DFT results

Formula & Symmetry & Case & Method & Volume [Å³/atom] & experiment \\
\hline
C8H5ClN4 & P-1 & at 3 GPa & r2SCAN+D3(BJ) & 9 & C8H5ClN4 (P-1) at ambient pressure: volume 11.48 Å³/atom (187 K, diffraction) \\
Al5Pd3Ru3Sn & Cmm2 & - & DFT-r2SCAN & 14 & - \\
NiPtTa & C2/m & pressure: 1.5 GPa & DFT-r2SCAN & 15 & - \\
AlAs2In2Sb & P-3m1 & (0001) biaxial strain, ε = -1% & DFT-PBEsol & 22 & - \\
CGaLaScY & Pmmm & (001) biaxial strain, ε = -1.6% & DFT-PBEsol & 22 & - \\
Br4HgPbTl2 & C2/m & (100) biaxial strain, ε = -1.5% & DFT-PBEsol & 32 & - \\
C2N2S & Pbca & +2% biaxial strain in the (100) plane & r2SCAN+D3(BJ) & 17 & unstrained C2N2S (Pbca): volume 18.88 Å³/atom (diffraction) \\
BaCuSe3Sn & P21/m & - & DFT-r2SCAN & 27 & - \\